Calculated properties

1. Co$_2$GeHf [Cmcm]: r²SCAN crystallographic density D$_x$ 10.81 g/cm³, energy above the convex hull of competing phases 47 meV per atom, crystal binding energy relative to isolated atoms 5.36 eV atom⁻¹
2. As$_2$Hf$_3$NbSi$_6$ [P-1]: r²SCAN formation energy -0.63 eV atom⁻¹
3. CuO$_4$S [Pnma]: r²SCAN+U+rVV10 net spin moment 0.00 μ_B/atom
4. Ca2Ge7O16 [P-4b2], (001) surface: r²SCAN E$_{surf}$ 1.29 J/m2
5. LaCu3O4 [Pm-3n]: PBEsol G 53 GPa, modulus of elasticity in tension 144 GPa
6. MgS [P4]: r²SCAN cell volume per atom 18.1 Å^3/atom; vs experiment: MgS (Fm-3m): volume = 17.61 Å³/atom (diffraction)
7. Mn$_4$Ni$_4$O$_{24}$TaTi$_7$ [R3]: r²SCAN crystallographic density D$_x$ 5.35 g/cm³, energy above the convex hull of competing phases 33 meV per atom, crystal binding energy relative to isolated atoms 6.12 eV atom⁻¹, density of states at the Fermi level 0.25 per eV per atom
8. Mg7Be15In2Te24 [P1]: HSEsol crystallographic density D$_x$ 4.79 g/cm³
9. Ag$_8$Ga$_7$GdO$_8$S$_8$ [P1]: r²SCAN B$_0$ 51 GPa
10. NbS$_2$Sn [P6$_3$/mmc], (0001) surface: r²SCAN+rVV10 E$_{surf}$ 0.60 J/m2
11. Mg$_2$O$_{12}$Sr$_4$TeW [P-1], (21-1) surface: r²SCAN+rVV10 (remark: perhaps lowered by a distortion) E$_{surf}$ 1.49 J/m2
12. AlAs$_2$Cu$_5$PtRb [P3m1]: r²SCAN average surface energy of the equilibrium crystal shape 0.67 J/m2, relative area of the most exposed facet family in the Wulff construction 45 %, flatness of the equilibrium crystal habit 1.85, elongation of the Wulff shape 1, ECS sphericity 0.86, 5 nm particle formation energy -0.210 eV atom⁻¹
13. AlOZr$_3$ [Cmcm], (001) surface: r²SCAN E$_{surf}$ 1.91 J/m2
14. Mo$_2$NbO$_6$ [P4$_2$/mnm]: HSE06 calculated E$_{gap}$ 0.55 eV
15. CrF$_{24}$V$_5$ [P-1], (01-2) surface: HSE06, as a correction to r²SCAN+rVV10 HSE06 ionisation potential (IP) 10.50 eV, EA (HSE06, most stable surface) 7.75 eV
16. InIrTi$_2$ [P4/nmm]: PBEsol formation energy -0.49 eV atom⁻¹
17. chair graphane (CH): r²SCAN+rVV10 B$_0$ 82 GPa
18. BMo$_3$ [Cmcm], (010) surface: RPBE DFT-RPBE adsorption energy E$_{ads}$ of H -0.95 eV
19. CoTh [P6$_3$/mmc], (20-21) surface, no spin: r²SCAN+rVV10 WF 3.14 eV
20. BiO$_3$Rb [Pnma]: r²SCAN G 18 GPa, modulus of elasticity in tension 47 GPa
21. Fe$_2$Sb [P4/nmm]: r²SCAN G 46 GPa, modulus of elasticity in tension 118 GPa
22. Be$_3$Cu$_{28}$Ge$_5$ [P31m]: LDA B$_0$ 172 GPa
23. Hf$_6$RuSb$_2$ [P-62m], neutral vacancy on the antimony sublattice (V$_{\mathrm{Sb}}$), Sb-rich: r²SCAN formation enthalpy 4.09 eV
24. La4AlTe3 [Pm-3m], (100) surface: RPBE (remark: on the La2AlTe side of (100), next to La) RPBE energy barrier for dissociative chemisorption of N$_2$(g) 0.21 eV